Computed values

Calculations on the (100) facet of intermetallic TaW5 (C2/m) (d_slab = 4.8 Å) with DFT-HSE06 yield a work function of 4.01 eV.

Calculations on the (100) facet of In5PAs4 (Imm2) (d_slab = 8.5 Å) with DFT-HSE06 yield a calculated band gap of 1.56 eV.

With r2SCAN+rVV10, we obtain for 6H-BaRuO3 (P63/mmc) an energy of formation of -2.08 eV/atom.

With DFT-HSE06, we obtain for the (110) facet of rutile MoO2 (d_slab = 13.1 Å) a work function of 4.61 eV. As measured, MoO2 (monoclinic distorted rutile, P21/c) has a work function of 5.15 eV (VLEED).

With DFT-PBEsol, we obtain for a neutral Li interstitial in GaB4P5 (R3m) (30-atom cell, from the pure elements) (remark: doubtful: it relaxed to a cell whose proportions differ from the given one's by over 8%) a defect formation energy of 0.98 eV.

Calculations on neutral V_Ti (6-fold site) in barium titanium oxide (Ba2Ti5O9) (P4/mmm) (32-atom cell, μ_i = μ_i(pure element)) with DFT-PBEsol yield a defect formation energy of 7.96 eV.

With DFT-PBEsol, we obtain for the (10-10) facet of scandium copper silicide (Sc3Cu4Si2) (P-62m) (d_slab = 11.0 Å) a calculated band gap of 0.00 eV.

With DFT-r2SCAN, we obtain for the (110) facet of Heusler TaCo2Ga (d_slab = 8.3 Å) a density of states within about 0.2 eV of the Fermi level of 0.521 states/eV per atom, a spin polarisation near the Fermi level of 7.24 % and a largest spin moment on one atom of 1.069 μB.

With GFN1-xTB (tight binding), we obtain for Cr_Mo (site 2 of 3) in TiMo3S2Se6 (P3m1) (1 out of 12) (remark: doubtful: it relaxed to a cell whose proportions differ from the given one's by over 8%) a density of states within about 0.4 eV of the Fermi level of 0.343 states/eV per atom.

With DFT-PBEsol, we obtain for Nb2S5 (C2/c) an energy of formation of -0.75 eV/atom.

Calculations on In_Sn (next to 2 Ge and 2 Si) in SnGe4Si (P1) (1 out of 4) with rev-vdW-DF2 (remark: doubtful: it includes the strain energy of another functional's geometry) yield a substitution energy of 0.41 eV.

Calculations on the (110) surface of MnNiSn (F-43m) (4.1 Å film) with DFT-r2SCAN yield a mean distance to the nearest neighbour of 2.425 Å, a distance between the film's outermost nuclei of 2.231 Å and a shortest distance between two atoms of 2.382 Å.

With DFT-HSE06, we obtain for I substituting for Se in Be3ZnSe4 (P-43m) (1 in 32) (remark: doubtful) a substitution energy of 3.34 eV.

Calculations on neutral Sr_Ca in SrCa2TeO6 (R-3) (40-atom cell, μ_i = μ_i(pure element)) with DFT-PBEsol yield a defect formation energy of 0.08 eV.

With DFT-r2SCAN, we obtain for ScInAl6N8 (C2/m) an energy of formation of -1.30 eV/atom.

Calculations on manganese cobalt oxide (Mn2CoO6) (P-31m) with HSE06+D3(BJ) (remark: doubtful) yield a net moment of 0.56 μB/atom.

With PET-OMat-S (machine-learned potential), we obtain for yttrium scandium indium nitride (YSc4In2N7) (C2/m) a bulk modulus of 172 GPa.

Calculations on strontium yttrium telluride (SrY2Te4) (Cmcm) with GW (G0W0@r2SCAN) yield a calculated widest gap near the Fermi level of 1.303 eV and a calculated gap between filled and empty levels of 1.303 eV.

Calculations on the (101) facet of intermetallic Ti3FeIr2 (P4/mmm) (d_slab = 14.0 Å) with r2SCAN+rVV10 yield a work function of 3.82 eV.

With DFT-PBEsol, we obtain for the (001) facet of titanium zinc nitride (Ti3Zn2N) (P4132) (d_slab = 10.1 Å) a surface energy of 2.39 J/m2.

With DFT-r2SCAN, we obtain for Zr_Bi in barium lutetium bismuth oxide (Ba2LuBiO6) (R-3) (1 out of 4) a lattice constant a of 6.040 Å, a lattice constant c of 14.72 Å, a mean distance from the doped site to its 6 nearest neighbours of 2.096 Å and a change in volume per atom of -0.461 %.

Calculations on In_Al (2-fold site) in intermetallic FeAl5 (I4/mcm) (1 out of 40) with DFT-r2SCAN yield a substitution energy of 0.99 eV.

With PBEsol+D3(BJ), we obtain for the (100) surface of Cs2MgSnTe4 (I-42m) (4.5 Å film) an electron affinity of 3.46 eV.

Calculations on magnesium zinc sulfide (MgZn2S3) (P63mc) with DFT-HSE06 yield a calculated widest gap near the Fermi level of 3.619 eV and a calculated gap between filled and empty levels of 3.619 eV.